BaCaSn (Pnma, No. 62) | r²SCANh | calculated bandgap energy: 0.84 eV
TiVMnC (I4mm, No. 107) | r²SCAN | calculated bandgap energy: 0.00 eV
γ-silver monoiodide | DD-RSH-CAM with spin-orbit coupling | calculated bandgap energy: 3.25 eV [observed: band gap = 2.8 eV (zincblende)]
hafnium(IV) sulfide (P6₃/mmc, No. 194) | HSE | calculated bandgap energy: 0.91 eV [observed: HfS2 (P-3m1): band gap = 1.96 eV]
Ba₄Sr₂Sn₃Tc₃O₁₈ (P4/mmm, No. 123) | HSE | calculated bandgap energy: 1.67 eV
MgAlAsTe (P3m1, No. 156) | HSE | calculated bandgap energy: 1.01 eV
Y₃TiPd₄Sb₄ (P4̄3m, No. 215) | r²SCAN | calculated bandgap energy: 0.00 eV
VCoB₄ (P6/mmm, No. 191) | r²SCAN | calculated bandgap energy: 0.00 eV
ScCrF₅ (Pnma, No. 62) | r²SCAN+U | calculated bandgap energy: 2.59 eV
AgZn₂(PO₄)₂ (I4cm, No. 108) | HSE | calculated bandgap energy: 2.18 eV
MgZnBe₄N₄ (R3m, No. 160) | HSE | calculated bandgap energy: 3.31 eV
Mg₆Co₅Zn (Imma, No. 74) | GGA-PBEsol | calculated bandgap energy: 0.00 eV
Fe₂TcO₅ (P3̄c1, No. 165) | HSE | calculated bandgap energy: 2.37 eV
W₅O₁₂ (P2₁3, No. 198) | HSE | calculated bandgap energy: 1.50 eV
LiSc2O3 (Immm) | r²SCAN | calculated bandgap energy: 0.00 eV
ThVO₄ (I4₁/a, No. 88) | HSE | calculated bandgap energy: 2.53 eV
ordered Zr₀.₅Ti₀.₅Mn₂ (F4̄3m, No. 216), spin polarisation off | r²SCAN | calculated bandgap energy: 0.00 eV
PdTe₆O₁₃ (P1̄, No. 2), spin polarisation off | HSE06+D3 | calculated bandgap energy: 2.30 eV
Er₂Mn₂Fe₁₅ (R3̄m, No. 166) | r²SCAN (remark: 4f levels left out) | calculated bandgap energy: 0.00 eV
CoScVS4 (Imma) | r²SCAN+rVV10 | calculated bandgap energy: 0.00 eV
Ca2BeO3 (Cmcm) | HSE | calculated bandgap energy: 5.15 eV
superfluorous phase B (Mg₁₀Si₃O₁₄F₄) | HSE | calculated bandgap energy: 6.96 eV
Y2(CN2)3 (R-3c) | r²SCAN+rVV10 | calculated bandgap energy: 4.38 eV
TaSn (R3̄m, No. 166) | r²SCAN | calculated bandgap energy: 0.00 eV
Sn2GeO4 (P2/c) | r²SCAN+rVV10 | calculated bandgap energy: 1.95 eV
Zn2O (I-4m2) | r²SCAN | calculated bandgap energy: 0.00 eV
Cu₂HgO₃ (C2/c, No. 15) | r²SCAN | calculated bandgap energy: 0.60 eV
PdOs2O6 (Immm) | HSE | calculated bandgap energy: 0.95 eV
tetragonal yttrium(III) phosphate | HSE | calculated bandgap energy: 7.87 eV [observed: optical gap = 8.55 eV (powder, 7 K, exciton peak in VUV luminescence excitation spectrum)]
Cu₂MgIn₂S₅ (Cm, No. 8) | HSE | calculated bandgap energy: 1.26 eV
InAsSe₃ (P6₃mc, No. 186) | r²SCAN+rVV10 | calculated bandgap energy: 0.65 eV
NaSbO3 (Ima2) | r²SCAN | calculated bandgap energy: 2.48 eV [observed: NaSbO3 (ilmenite, R-3): band gap = 3.6 eV]